DFT results

## monoclinic AlIn$_5$N$_4$P$_2$ (Cm)
r2SCAN+D3(BJ) results
calculated band-gap energy: 0.00 eV

## SrBeO2 (Cmcm)
DFT-PBE results
heat of formation: -2.65 eV per atom

## cubic perovskite barium zirconate, +2% biaxial strain in the (111) plane
DFT-PBEsol results
elastic strain energy: 10.75 meV per atom
mean in-plane stress σ$_∥$ (positive = tensile): 5.833 GPa

## half-Heusler FeTaSb, -1.5% uniaxial strain along [110]
GW (G₀W₀@PBE) results
calculated band-gap energy: 0.51 eV
expt.: unstrained FeTaSb (F-43m): band gap 0.53 eV (room-temperature FTIR reflectance)

## trigonal Si$_2$CGe (P3m1), +1% biaxial strain in the (0001) plane, other dimensions held
GFN1-xTB (tight binding) results
density of states within about 0.4 eV of the Fermi energy: 0.094 states/eV per atom

## CsLaMoO5 (P4/nmm)
PET-MAD-S 1.6 (machine-learned potential) results
bulk modulus: 37 GPa

## CsCl-type cesium bromide (Pm$\bar{3}$m), +2.4% biaxial strain in the (110) plane
DFT (LDA) results
elastic strain energy: 5.027 meV per atom
mean in-plane stress σ$_∥$ (positive = tensile): 0.869 GPa

## BaCaIr2O6 (P4/mmm), at 3 GPa
PET-MAD-S 1.6 (machine-learned potential) results
average volume per atom: 12.3 Å³ per atom

## tetragonal Co$_2$HfSi (P4/mmm), +1% uniaxial strain along [110]
CHGNet 0.3.0 (machine-learned potential) results
remark: doubtful: it relaxed to a cell whose proportions differ from the given one's by over 8%
elastic strain energy: 0.449 meV per atom
uniaxial stress (tension positive): 1.079 GPa

## orthorhombic NbScCa$_2$O$_6$ (Pmm2)
MACE-MPA-0+D3(BJ) (machine-learned potential) results
minimum optical phonon frequency ω$_{min}$ at the Γ point (imaginary modes negative): 54.92 1/cm

## In4AlP2Sb3 (R3m)
DFT-PBEsol results
average volume per atom: 29.7 Å³ per atom

## Cd₂BaCSe (P3m1, no. 156)
DFT-PBE results
minimum optical phonon frequency ω$_{min}$ at the Γ point (imaginary modes negative): 67.82 1/cm

## tetragonal ZrSnSe$_4$ (I$\bar{4}$), on the lattice of SnGeSe4
DFT-r2SCAN results
average distance from each atom to its closest neighbor: 2.537 Å
mean distance between the zirconium site and the 4 closest atoms: 2.543 Å

## rhombohedral silicon carbide (R$\bar{3}$m)
DFT-PBE results
C33: 484.0 GPa
C44: 119.0 GPa

## rhombohedral ordered KCl$_{0.6}$Br$_{0.4}$ (R$\bar{3}$m)
PET-OMAD-S (machine-learned potential) results
Hill-averaged shear modulus G$_H$: 8.85 GPa
VRH Young's modulus: 22.75 GPa
C11: 28.80 GPa
C12: 10.33 GPa
C13: 13.86 GPa
C33: 25.52 GPa

## rhombohedral Al$_7$Mg (R$\bar{3}$m)
PET-MAD-S 1.6 (machine-learned potential) results
average volume per atom: 16.6 Å³ per atom